compound	space group	theory	result	observed
ZnTe	P63mc	r2SCAN+rVV10	volume 28.1 Å³/atom	ZnTe (F-43m): volume = 28.08 Å³/atom (diffraction)
rhombohedral CdN3O6Rb	R3, rhombohedral	DFT-r2SCAN	mean electron mass 23.00 m_e	-
monoclinic Cs2O6PtTl2	C2/m, monoclinic	DFT-r2SCAN	shear modulus 27.6 GPa; Young's modulus 73.5 GPa; Poisson ratio 0.33; density 7.96 g/cm³; hydrostatic bulk modulus 68.3 GPa; universal anisotropy index 1.9	-
orthorhombic MnRh4Zn3	Pmmm, orthorhombic	DFT-r2SCAN	volume 13.4 Å³/atom	-